First-principles data

Compound & Symmetry & Case & Method & Remark & Result & experimental value \\
\hline
In₄GaPAs₄ & No. 160 & - & DFT (PBEsol) & - & computed energy gap 0.00 eV & - \\
ZrSb & No. 198 & (001) facet, t_film = 5.6 Å & BLYP & - & work function 3.96 eV & - \\
Ge₂SSe & No. 11 & isolated sheet, 2 monolayers & HSE06@PBE & - & IP 4.95 eV & Ge2SSe (alloy, Pnma): ionisation energy 5.6 eV (XPS) \\
diamond cubic Si & - & (111) facet, H-terminated 12.5 Å slab & HSE06@PBE & - & IP 5.10 eV & - \\
Hf₃TiSi₂Ge₂ & No. 69 & - & DFT (PBE) & - & formation energy from the elements -0.44 eV atom⁻¹ & - \\
TiNbCN & No. 160 & Hf_Ti center, 1 of 7 replaced & DFT (PBEsol) & doubtful & energy of substitution 0.09 eV & - \\
Zn₃Ti₂Ge₃ & No. 12 & - & PET-OMat-S (machine-learned potential) & - & K_0 92 GPa & - \\
ThB₂C & No. 166 & P_B center, 1 of 12 replaced & DFT (r2SCAN) & - & electronic DOS in a window of about ±0.4 eV centered on the Fermi energy 0.308 states/eV per atom & - \\
BaCdSbF & No. 129 & (100) facet, t_film = 4.6 Å & rev-vdW-DF2 & - & electron affinity 3.35 eV & - \\
Al₂NP & No. 156 & - & PET-OMat-S (machine-learned potential) & - & volume 15.2 Å^3/atom & - \\
PtNiGe₂ & No. 11 & (010) facet, t_film = 5.4 Å & PBE+rVV10L & doubtful: it includes the strain energy of another functional's geometry & surface energy γ 1.53 J m⁻² & - \\
wurtzite GaN & - & neutral Liᵢ center, (0001) biaxial strain ε = +2%, 36-atom cell, Ga-rich limit & DFT (PBEsol) & - & E_f 1.86 eV & - \\